First-principles data

Q: What does PBE give for the (010) surface of WMo [Cmmm] (9.0 Å film)?
A: The mean nearest-neighbour distance is 2.682 angstrom, the film thickness (nucleus to nucleus) is 6.584 angstrom and the smallest interatomic separation is 2.678 angstrom.

Q: What does MACE-MPA-0 (machine-learned potential) give for a neutral In-site vacancy (VIn) in ordered In0.5Al0.5N [Cm] (biaxially strained by +1% in the (10-10) plane (ordered-cell indices), supercell of 32 atoms, chemical potentials of the pure elements)?
A: The defect formation energy is 5.0 eV.

Task: estimate the PBE result for the (100) surface of VO2(R) (thickness t = 4.6 Å).
Answer: work function Φ 5.5 eV
When VO2 (P21/c) is measured, the work function is 4.81 eV.

Task: estimate the r2SCAN result for the (11-20) surface of NiCu intermetallic [P-6m2] (thickness t = 7.4 Å).
Answer: net spin moment 0.2 μB per atom

Task: estimate the PBEsol result for substitutional B on the Si site (BSi) (site 4 of 4) in ordered Ge0.125Si0.875 [P-4m2] (-3% (001) epitaxial strain, dopant fraction 1/28).
Answer: theoretical largest energy gap near the Fermi level 0.277 eV and theoretical electronic gap between occupied and empty levels 0.000 eV

Task: estimate the HSE06+D3(BJ) result for a (111) slab of Ag2O (silver oxide) (approx. thickness 11 Å, Se instead of the outermost O).
Answer: ionization potential (IP) 5.9 eV

Task: estimate the LDA result for the (100) surface of Mo2Ga5 intermetallic [P4/mbm] (thickness t = 13.7 Å).
Answer: average DOS within approximately ±0.2 eV of the Fermi level 0.561 states/eV per atom

Task: estimate the LDA result for ordered Hg0.5Zn0.5Se0.5Te0.25S0.25 [R3m] (remark: doubtful).
Answer: elastic constant C13 51.77 GPa, elastic constant C33 105.8 GPa and elastic constant C44 13.34 GPa

Q: What does MACE-MPA-0 (machine-learned potential) give for ordered Sc0.75Al0.25N [Pm-3m]?
A: The formation enthalpy is -1.7 eV atom⁻¹.

Task: estimate the PBE result for the (110) surface of delta′-Ti2N (thickness t = 4.4 Å).
Answer: average DOS within approximately ±0.2 eV of the Fermi level 1.273 states/eV per atom

Q: What does HSE06 give for the (010) surface of TiO2 (titanium oxide) [Pnma] (thickness t = 3.7 Å)?
A: The ionization potential (IP) is 8.9 eV.
Measurements on TiO2 (phase not stated) find an ionisation energy of 7.3 eV.

Q: What does r2SCAN give for beta-PbO [Pbcm]?
A: The theoretical minimum direct band gap is 2.649 eV.
Experimentally, PbO (P4/nmm) has a smallest direct gap of 2.84 eV (300 K, optical absorption).

Q: What does PBEsol give for a two-dimensional structure of ordered MoSe0.75S0.25Te (remark: doubtful)?
A: The E_vac − E_CBM is 4.3 eV.

Task: estimate the PBEsol result for neutral Co on the Sn site (CoSn) (6-fold site) in Co3Sn2S2 (cobalt tin sulfide) [R-3m] (28-atom simulation cell) (remark: doubtful: the moment doesn't fit the electron count, so bands are partly filled on this k-mesh).
Answer: theoretical electronic gap between occupied and empty levels 0.000 eV

Task: estimate the r2SCAN result for Ni3Cu2Al5 intermetallic [P4/mmm].
Answer: average DOS within approximately ±0.2 eV of the Fermi level 0.262 states/eV per atom

Q: What does PET-OMat-S+D3(BJ) (machine-learned potential) give for ordered Al0.875Ga0.125Te0.5Se0.5 [R3m]?
A: The formation enthalpy is -0.4 eV atom⁻¹.

Task: estimate the LDA result for a neutral Bi-site vacancy (VBi) in Bi1 C2 Ga1 Ti4 [P-6m2] (32-atom cell, μ_i = μ_i(pure element)) (remark: doubtful: it includes the strain energy of another functional's geometry).
Answer: defect formation energy 0.0 eV

Q: What does PBE+D3(BJ) give for the (11-20) surface of As1 Ga1 In1 N1 [R3m] (thickness t = 3.7 Å) (remark: doubtful: it includes the strain energy of another functional's geometry)?
A: The surface energy is 0.2 J m⁻².

Task: estimate the PBEsol result for Sr3Zr2Nb2O12 (strontium zirconium niobium oxide) [R-3m].
Answer: atomic volume 14 Å^3/atom

Task: estimate the r2SCAN result for the (111) surface of Si (H-terminated 18.8 Å slab).
Answer: ionization potential (IP) 4.9 eV

Task: estimate the HSE06 result for a two-dimensional structure of r-BN (N = 2 layers).
Answer: theoretical minimum direct band gap 5.927 eV
Measurements on BN (hexagonal (h-BN), P63/mmc) find a smallest direct gap of 6.45 eV (film, doped, 300 K, photocurrent excitation spectroscopy).

Task: estimate the LDA result for MoN [P63/mmc] (remark: doubtful: it includes the strain energy of another functional's geometry).
Answer: formation enthalpy -1.0 eV atom⁻¹
In experiments on MoN (phase not stated), the formation enthalpy is -17 kcal/mol, or -0.369 eV/atom.

Q: What does PBE give for fergusonite LaNbO4 [C2/c]?
A: The lattice parameter a is 7.677 angstrom, the unit-cell edge length b is 11.72 angstrom and the unit-cell parameter c is 5.429 angstrom.
In experiments on LaNbO4 (C2/c), a = 7.358, b = 11.538, c = 5.213 Å (single crystal, single-crystal X-ray diffraction, on the paper's own axes).

Q: What does PBE+D3 give for a (11-20) slab of InGaAlAs3 (indium gallium aluminum arsenide) (~8 Å thick, indexed on the ordered crystal's axes, outermost As replaced by P)?
A: The ionization potential (IP) is 5.2 eV.